Computed values

When a sheet of PtS2 is calculated with CHGNet 0.3.0 (machine-learned potential) (remark: without LO-TO splitting), the top optical phonon is 312 cm-1.
We ran DFT (PBE) on Ga$_3$ScC$_3$ (P6$_3$/mmc) (remark: without LO-TO splitting) and found that its top optical phonon is 675 cm-1.
We ran MACE-MPA-0 (machine-learned potential) on Zr$_2$SrBaO$_6$ (R3m) (remark: without LO-TO splitting) and found that its top optical phonon is 777 cm-1.
We ran PET-MAD-S 1.6+D3(BJ) (machine-learned potential) on indium monosulfide (C2/m) (+1% (001) biaxial strain) (remark: without LO-TO splitting) and found that its top optical phonon is 300 cm-1. In experiments on unstrained InS (Pnnm), the highest zone-centre phonon is 317.6 cm⁻¹ (single crystal, 300 K, Raman scattering).
We ran DFT (PBE) on rock-salt VC (Fm-3m) (remark: without LO-TO splitting) and found that its top optical phonon is 541 cm-1.
When cubic zirconia (under 12 GPa pressure) is calculated with DFT-LDA (remark: without LO-TO splitting), the top optical phonon is 625 cm-1. Experimentally, ZrO2 (monoclinic, P21/c) at ambient pressure has a highest zone-centre phonon of 753 cm⁻¹ (powder, Raman spectroscopy).
We ran SevenNet-l3i5 (machine-learned potential) on BaMo2As2 (I4/mmm) (remark: without LO-TO splitting) and found that its top optical phonon is 229 cm-1.
We ran MACE-MPA-0 (machine-learned potential) on Pb$_2$KO$_6$I (Fm$\bar{3}$m) (remark: without LO-TO splitting) and found that its top optical phonon is 717 cm-1.
When AuPSn$_2$O$_6$ (Pmm2) is calculated with MACE-MPA-0 (machine-learned potential) (remark: without LO-TO splitting), the top optical phonon is 696 cm-1.
When Ge$_5$Si$_3$ (P3m1) is calculated with Tersoff (force field) (remark: without LO-TO splitting), the top optical phonon is 501 cm-1.
We ran MACE-MPA-0 (machine-learned potential) on NbVK$_2$O$_6$ (Fm$\bar{3}$m) (remark: without LO-TO splitting) and found that its top optical phonon is 824 cm-1.
We ran PET-OMAD-S (machine-learned potential) on ZrSiC$_2$ (P6$_3$mc) (remark: without LO-TO splitting) and found that its top optical phonon is 781 cm-1.
We ran DFT (PBEsol) on CuAl2-type RhZr$_2$ (remark: without LO-TO splitting) and found that its top optical phonon is 207 cm-1.
When AgHf (P4/nmm) is calculated with PET-OMAD-S (machine-learned potential) (remark: without LO-TO splitting), the top optical phonon is 165 cm-1.
We ran SevenNet-l3i5 (machine-learned potential) on Al$_5$P$_4$As (Imm2) (remark: without LO-TO splitting) and found that its top optical phonon is 407 cm-1.
We ran MACE-MPA-0 (machine-learned potential) on LaSc2BO6 (R32) (remark: without LO-TO splitting) and found that its top optical phonon is 991 cm-1.